Formula  Symmetry  System  Theory  Remark  Result  expt.
AlB2-type CrB2  P6/mmm, #191  +1% uniaxial strain along [0001], other dimensions held  LAK  -  magnetic moment 0.00 μ_B/atom  -
CH3N3O2Se  P-1, #2  -  HSE06+D3  doubtful  effective mass of electrons 3.25 m_e  -
KLi2LaBi2  P-3m1, #164  -  DFT (PBEsol)  -  calculated smallest valence-to-conduction band gap at the same k-point 1.031 eV  -
Sc3Ga2Al3As8  Cmm2, #35  -  DFT (r2SCAN)  -  calculated smallest valence-to-conduction band gap at the same k-point 0.982 eV  -
CO2  Pbcn, #60  at 2 GPa  vdW-DF3-opt2  -  average volume per atom 12.3 A^3/atom  CO2 (Pa-3) at ambient pressure: volume = 14.82 Å³/atom (150 K, diffraction)
LaYAl2O6  P4/mmm  -  MACE-MPA-0 (machine-learned potential)  -  lowest q = 0 optical phonon frequency ν_opt (minus sign if imaginary) -62.86 cm^-1  -
ordered ZrSiTe0.5Se0.25S0.25  Ama2, #40  -  DFT (PBEsol)  -  calculated band gap 0.00 eV  -
V2AlN  P63/mmc, #194  on the lattice of Ti2AlN  r²SCAN+rVV10  -  calculated band gap 0.00 eV  -
CdMnTe2  Cm, #8  -  hybrid DFT (HSE06)  -  magnetic moment 0.00 μ_B/atom  -
KHSe  P21/m, #11  -  hybrid DFT (HSE06)  doubtful: it relaxed to a cell whose proportions differ from the given one's by over 8%  heat of formation -0.77 eV atom⁻¹  KHSe (R-3m): formation enthalpy = -35.9 kcal/mol (298 K)
AlVCl4I2  C2/m  -  rVV10  -  average volume per atom 28.6 A^3/atom  -
BaSrScSbO6  R3, #146  on the lattice of BaSrScBiO6  hybrid DFT (HSE06)  -  calculated smallest valence-to-conduction band gap at the same k-point 5.105 eV  -
Cu2Se3  Cmcm, #63  +0.8% biaxial strain in the (010) plane  r²SCAN+rVV10  -  maximum distance from Cu to its first-shell neighbors 2.662 angstrom; ε_⊥ (normal to the (010) plane) -0.917 %  -
Zn6S3Se2Te  R3m  -  DFT (r2SCAN)  -  average volume per atom 22.1 A^3/atom  -
C2H10N2O5  P21212, #18  +2.4% biaxial strain in the (100) plane, other dimensions held  r²SCAN+D3(BJ)  -  effective mass of electrons 1.83 m_e  -
MgFeC2O6  R-3  -  TASK  -  magnetic moment 0.40 μ_B/atom  -
ZrCu2Ga  P63/mmc  -  DFT (PBEsol)  -  density of states within about 0.2 eV of the Fermi energy 0.438 states/eV per atom  -
Cs3NaSe4  Immm  -  AM05  -  effective mass of electrons 0.40 m_e  -
orthorhombic CuGeO3  -  +4.5% shear strain between [001] and [100]  optB88-vdW  -  magnetic moment 0.18 μ_B/atom  -
Ag2ZnGeSe3Te  Cm, #8  -  PET-OMat-S (machine-learned potential)  without LO-TO splitting  top zone-centre optical mode 241 cm^-1  -
La2Hf2O5Se2  I4/mmm  -  DFT (r2SCAN)  -  hole effective mass m_h* harmonically averaged over directions 0.585 m_e  -
MgAu2F12  P-4m2, #115  at 2 GPa  r²SCAN+D3(BJ)  -  a 5.828 angstrom; c 6.231 angstrom; volumetric mass density 5.069 g/cm3; average nearest-neighbour interatomic distance 1.940 angstrom; min. F–1NN distance 1.897 angstrom; maximum distance from F to its first-shell neighbors 1.928 angstrom  -
WFe3Si2  P4/mmm, #123  at 6 GPa  DFT (PBEsol)  -  density of states within about 0.2 eV of the Fermi energy 0.533 states/eV per atom  -
Rb2HgF6  Fm-3m, #225  +1.6% uniaxial strain along [001]  DFT (PBEsol)  doubtful: the average over energy may be far from the value at the Fermi level itself, and can even change the other way  density of states within about 0.2 eV of the Fermi energy 0.969 states/eV per atom  -
Br  Cmce, #64  -  sX-LDA  -  calculated band gap 1.93 eV  -
MoRuSi  P-6m2, #187  on the lattice of MoRuGe  MACE-MPA-0 (machine-learned potential)  -  bulk elastic modulus 208 GPa  -
CoPtPdNi5  P4/mmm  +1% uniaxial strain along [110]  DFT (PBEsol)  -  magnetic moment 0.71 μ_B/atom  -
NbW6Al  P4/mmm, #123  -  MACE-MPA-0 (machine-learned potential)  -  modulus of rigidity (Hill average) 100.4 GPa; Young's modulus (Voigt–Reuss–Hill average) 270.8 GPa; C11 440.8 GPa; C12 235.2 GPa; C13 228.5 GPa; C33 426.5 GPa  -
Ba2Sr4TiO8  I4/mmm  -  HLE16  -  median optical transition energy 8.517 eV  -
CaSbS3  R-3, #148  -  N12  -  effective mass of electrons 0.93 m_e  -
Co2Hf3Ge4  C2/m  -  DFT (r2SCAN)  -  density of states within about 0.2 eV of the Fermi energy 0.533 states/eV per atom  -
ordered Pb2SnSe2.5Te0.5  P3m1, #156  at 4 GPa  optB88-vdW  -  calculated smallest valence-to-conduction band gap at the same k-point 0.171 eV  -